Simulation summary

| crystal | symmetry | system | theory | result | observed |
|---|---|---|---|---|---|
| CsRbAuP | Amm2, no. 38 | Te on the P site (Te_{P}) (6-fold site), substitution level 1/8 | r²SCAN | lattice constant a 6.566 Å; lattice constant b 10.75 Å; lattice constant c 7.713 Å; mean distance from the doped site to its 2 nearest neighbours 2.687 Å; change in volume per atom 1.893 % | - |
| Ti2NbMoSe8 | P1 | S substituting for Se (site 1 of 4), 1 in 32 | rVV10 | lattice constant a 3.478 Å; lattice constant b 6.028 Å; lattice constant c 13.26 Å; mean distance from the doped site to its 3 nearest neighbours 2.446 Å; change in volume per atom -0.446 % | - |
| TaMnNi14 | P4/mmm, no. 123 | - | GGA-PBEsol | lattice constant a 4.980 Å; lattice constant c 7.003 Å | - |
| Pd5SnP | P4/mmm, no. 123 | Sb on the Sn site (Sb_{Sn}), substitution level 1/4 | r²SCAN | lattice constant a 3.959 Å; lattice constant c 6.984 Å; mean distance from the doped site to its 12 nearest neighbours 2.856 Å; change in volume per atom 0.286 % | - |
| ScRh3B4 | P63/m, no. 176 | - | r²SCAN | lattice constant a 7.689 Å; lattice constant c 3.290 Å | - |
| Mg3Y3CuGe2 | P-62m, no. 189 | - | r²SCAN | lattice constant a 7.220 Å; lattice constant c 4.282 Å; density 4.711 g/cm³; mean distance to the nearest neighbour 2.844 Å; shortest distance between two atoms 2.758 Å | - |
| Mg5Si3 | I4/mcm | - | GGA-PBEsol | lattice constant a 6.718 Å; lattice constant c 13.59 Å | - |
| Yb2FeS4 | I41/amd | Co substituting for Fe, 1 in 4 | GGA-PBEsol | lattice constant a 7.530 Å; lattice constant c 10.65 Å; mean distance from the doped site to its 4 nearest neighbours 2.244 Å; change in volume per atom -0.693 % | - |
| Fe3CoPt2Ni2 | Pmmm, no. 47 | - | GGA-PBEsol | lattice constant a 3.652 Å; lattice constant b 3.673 Å; lattice constant c 7.187 Å | - |
| Au4Cu3Zn | C2/m, no. 12 | - | GGA-PBEsol | lattice constant a 5.626 Å; lattice constant b 5.636 Å; lattice constant c 7.819 Å | - |
| La8GeP3Te4 | R-3m, no. 166 | S on the Te site (S_{Te}) (site 1 of 2), substitution level 1/8 | r²SCAN | lattice constant a 8.781 Å; lattice constant c 22.14 Å; mean distance from the doped site to its 6 nearest neighbours 3.125 Å; change in volume per atom -1.642 % | - |
| Au8Al3 | R-3c | Pb substituting for Al (site 3 of 3), 1 in 12 | r²SCAN | lattice constant a 7.852 Å; lattice constant c 42.63 Å; mean distance from the doped site to its 10 nearest neighbours 2.992 Å; change in volume per atom 2.654 % | - |
| BaRh2SnAs | I4mm, no. 107 | Sb on the As site (Sb_{As}), substitution level 1/5 | r²SCAN | lattice constant a 4.201 Å; lattice constant c 13.46 Å; mean distance from the doped site to its 4 nearest neighbours 2.572 Å; change in volume per atom 1.396 % | - |
| Nb6InS8 | P3, no. 143 | - | r²SCAN | lattice constant a 9.711 Å; lattice constant c 3.368 Å | - |
| K7NbAs4 | Pmn21, no. 31 | - | HSE | lattice constant a 10.30 Å; lattice constant b 9.183 Å; lattice constant c 8.378 Å | a = 10.192, b = 9.162, c = 8.306 Å (diffraction, on the paper's own axes) |
| Cu5Sb | C2/m, no. 12 | - | r²SCAN | lattice constant a 8.169 Å; lattice constant b 3.770 Å; lattice constant c 5.457 Å | - |